Computed values

Compound	Space group	System	Functional	Remark	Average volume per atom [Å^3/atom]	experimental value
monoclinic C3H9Br2ISe	C2/c	-	r2SCAN	-	15.8	-
HP1-S2Si	P21/c	ε_[001] = -3.6%, uniaxial	rev-vdW-DF2	-	22.4	unstrained S2Si (I-42d): volume 21.34 Å³/atom (diffraction)
Li2GeO3	Cc	-	rigid-ion Morse (force field)	-	10.9	Li2GeO3 (Cmc21): volume 10.66 Å³/atom (diffraction)
orthorhombic In3O2Sr7	Cmmm	ε_[100] = -1%, uniaxial	r2SCAN	-	28.5	-
TiCo7	Fm-3m	-	PBEsol	-	10.8	-
CClN	I4mm	at 1.5 GPa	LDA	-	18.3	CClN (Pmmn) at ambient pressure: volume 21.63 Å³/atom (diffraction)
triclinic Au2HPSe4	P1	-	r2SCAN	-	25.6	-
hexagonal NiSiV	P63/mmc	-	PBEsol	-	11.7	-
A15 Ta	-	-	PBEsol	-	18.2	Ta (P-421m): volume 18.41 Å³/atom (diffraction)
cubic Co4PtTi	F-43m	under biaxial strain of -1% in the (111) plane	PBEsol	-	11.8	-
hexagonal CoFe3Nb2	P63/mmc	at 8 GPa	GAM	doubtful	13.2	-
hexagonal Au3B2Yb	P6/mmm	-	r2SCAN	-	15.3	-
rhombohedral Bi2KO6Sc	R3	R3-ordered, unlike-pair fraction 25%	r2SCAN	-	14.3	-
tetragonal Ag3Pt4Sn	I4/mmm	-	HSE06	-	16.5	-
AgInSe2	R-3m	-	PET-OMAD-S (machine-learned potential)	-	21.7	AgInSe2 (I-42d): volume 27.00 Å³/atom (diffraction)
IF5	Cmc21	-	PET-OMAD-S+D3(BJ) (machine-learned potential)	-	16.8	IF5 (C2/c): volume 15.91 Å³/atom (diffraction)
orthorhombic AgCoCuPt	Pmm2	-	LDA	-	13.1	-
monoclinic Br2IPb	C2/m	-	rev-vdW-DF2	-	43.5	-
PdCuZn4	C2/m	-	r2SCAN+SOC	-	13.5	-
orthorhombic CoNbTa2W6	Amm2	-	r2SCAN	-	16.0	-
tetragonal CsH4PdRb	I-4m2	-	PBEsol	-	22.3	-
rhombohedral Cd3HgS2Se2	R3m	-	Stillinger-Weber (force field)	-	26.3	-
monoclinic C22H18B2	P21/c	-	PET-OMat-S+D3(BJ) (machine-learned potential)	doubtful: it relaxed to a cell whose proportions differ from the given one's by over 8%	8.8	volume 9.31 Å³/atom (108 K, diffraction)
PbSnZnS3	I4mm	-	SevenNet-0 (machine-learned potential)	-	23.7	-